B11 ZrAg, biaxial ε_∥ = -1.5%, (100) plane; r2SCAN meta-GGA; average volume per atom 19.8 Å³ per atom [experimental value: unstrained ZrAg (P4/nmm): volume 19.85 Å³/atom (diffraction)]
AlB3N4 (Pmm2), at 1 GPa; GFN1-xTB (tight binding); average volume per atom 10.6 Å³ per atom
ordered MgS₀.₅Se₀.₅ (P3m1); PET-OMat-S (machine-learned potential); average volume per atom 25.0 Å³ per atom
LaYGa₂S₆ (P4/mmm); SevenNet-l3i5 (machine-learned potential); average volume per atom 20.9 Å³ per atom
ZrS₂ (P4₂/nmc); GFN1-xTB (tight binding); average volume per atom 21.0 Å³ per atom
RuWN2 (R-3m); CHGNet 0.3.0 (machine-learned potential); average volume per atom 10.6 Å³ per atom
Nb₈Ni₂SnSi (P422); PET-OMat-S (machine-learned potential); average volume per atom 17.1 Å³ per atom
ordered Ge₀.₅Sn₀.₅N (R3̄m), 7.5 GPa; DFT-LDA; average volume per atom 12.0 Å³ per atom
goethite (HFeO2) (Pnma), +0.75% biaxial strain in the (001) plane; CHGNet 0.3.0 (machine-learned potential) (remark: not the ground state); average volume per atom 9.0 Å³ per atom [experimental value: unstrained HFeO2 (Pnma): volume 8.63 Å³/atom (273 K, diffraction)]
CaCdF₄ (P4/mmm); PET-OMAD-S+D3(BJ) (machine-learned potential); average volume per atom 12.9 Å³ per atom
FePt₄Co₃ (P4̄m2); EAM (force field); average volume per atom 12.9 Å³ per atom
TiTa (Cmmm), -1.2% uniaxial strain along [100]; EAM (force field); average volume per atom 17.8 Å³ per atom
NbHfS4 (P-3m1); r2SCAN+D3(BJ); average volume per atom 20.7 Å³ per atom
GeBi₂Sb₂Te₇ (P3m1), biaxial ε_∥ = +1.5%, (0001) plane; DFT-LDA; average volume per atom 30.7 Å³ per atom
HfCo₄Al₈ (I4/mmm), biaxial ε_∥ = +4.5%, (110) plane; MACE-MPA-0 (machine-learned potential); average volume per atom 14.7 Å³ per atom
W₃ReS₈ (P6̄m2), 1.5 GPa; GFN1-xTB (tight binding) (remark: doubtful: it relaxed to a cell whose proportions differ from the given one's by over 8%); average volume per atom 16.8 Å³ per atom
ScInO₃ (Cm); DFT (PBEsol); average volume per atom 12.6 Å³ per atom
Sc3InN4 (C2/m), at 3 GPa; DFT (PBE); average volume per atom 11.7 Å³ per atom
PbZnSeTe (Fmmm), at 6 GPa; DFT (PBEsol); average volume per atom 22.4 Å³ per atom
Fe2PtNi5 (Pmm2), +3% uniaxial strain along [001]; PET-OMat-S (machine-learned potential); average volume per atom 11.8 Å³ per atom
Co4Nb4Si7 (I4/mmm); DFT (PBE); average volume per atom 13.2 Å³ per atom
trigonal Te, +1% [11̄00] uniaxial strain; r2SCAN+D4; average volume per atom 35.1 Å³ per atom [experimental value: unstrained Te (P3121): volume 34.00 Å³/atom (diffraction)]
GdGaO₃ (R3c); SevenNet-0 (machine-learned potential); average volume per atom 11.8 Å³ per atom
ordered Sc₀.₅Ga₀.₅N (P3m1), biaxial ε_∥ = +2%, (112̄0) plane; PET-OMAD-S (machine-learned potential); average volume per atom 13.1 Å³ per atom